Computed values

PET-OMAD-S (machine-learned potential) predicts that monoclinic ordered CdS0.5Se0.5 (space group Cm) (Cm configuration, 44% heteroatomic pairs) has a volume of 26.4 Å³ per atom.
optB88-vdW predicts that monoclinic WMo2S6 (space group Cm) has a volume of 18.4 Å³ per atom.
LDA predicts that InAs has a volume of 27.3 Å³ per atom. When it is measured, the volume is 27.79 Å³/atom (diffraction).
PET-MAD-S 1.6 (machine-learned potential) predicts that monoclinic ordered Ga0.625Al0.375N (space group Cm) (Cm configuration, 50% heteroatomic pairs) has a volume of 11.0 Å³ per atom.
PET-OMat-S (machine-learned potential) predicts that PbSnSeTe (space group P4/mmm) (+3.6% biaxial strain in the (001) plane) has a volume of 33.9 Å³ per atom.
PBE gives D022 TaAl3 a volume of 16.0 Å³ per atom. When it is measured, the volume is 15.75 Å³/atom (293 K, diffraction).
PBEsol predicts that hexagonal LaPd2 (space group P6/mmm) has a volume of 21.7 Å³ per atom.
CHGNet 0.3.0 (machine-learned potential) predicts that trigonal HfZrVO6 (space group P3m1) has a volume of 10.5 Å³ per atom.
r2SCAN gives orthorhombic ZrPtSi (space group Pnma) a volume of 16.4 Å³ per atom. As measured, it has a volume of 16.17 Å³/atom (295 K, diffraction).
PBEsol predicts that CaNaO2 (space group P4/mmm) has a volume of 13.3 Å³ per atom.
PBEsol gives CoCu (space group Cmmm) a volume of 10.9 Å³ per atom.
MACE-MPA-0 (machine-learned potential) predicts that B2 W0.5Mo0.5 (pressurized to 6 GPa) has a volume of 15.6 Å³ per atom.
PBEsol gives Sn3PbGe4Si4 (space group Cm) (+1% uniaxial strain along [010]) a volume of 25.9 Å³ per atom.
EAM (force field) gives orthorhombic TiTaCo3Al3 (space group Pmm2) (pressurized to 3 GPa) (remark: doubtful: it relaxed to a cell whose proportions differ from the given one's by over 8%) a volume of 14.2 Å³ per atom.
PBEsol gives rhombohedral ScZnGaO4 (space group R3m) a volume of 11.2 Å³ per atom.
MACE-MPA-0 (machine-learned potential) predicts that trigonal K3Sb2Cl9 (space group P321) ((0001) biaxial strain, ε = -3%) has a volume of 33.2 Å³ per atom.
PBE gives tetragonal ordered W0.5Mo0.5O3 (space group P4/mmm) (pressurized to 2.5 GPa) a volume of 13.7 Å³ per atom.
LDA gives InAlPSb (space group R3m) (-1% biaxial strain in the (0001) plane) a volume of 26.1 Å³ per atom.
PBE gives orthorhombic TaNb2C3 (space group Immm) a volume of 11.3 Å³ per atom.
PBE+D3(BJ) gives rhombohedral ordered Al0.25Ga0.75P (space group R3m) a volume of 20.3 Å³ per atom.
PBEsol predicts that ferruccite (NaBF4) (space group Cmcm) has a volume of 12.2 Å³ per atom. In experiments on it, the volume is 12.11 Å³/atom (diffraction).
PBEsol gives monoclinic LiNbP3O10H (space group C2) a volume of 16.3 Å³ per atom.
Stillinger-Weber (force field) gives trigonal ordered Cd0.5Hg0.5Te (space group P3m1) (pressurized to 1 GPa) a volume of 33.1 Å³ per atom.
MACE-MPA-0 (machine-learned potential) gives rhombohedral Ba2HgAl2O6 (space group R-3m) a volume of 17.5 Å³ per atom.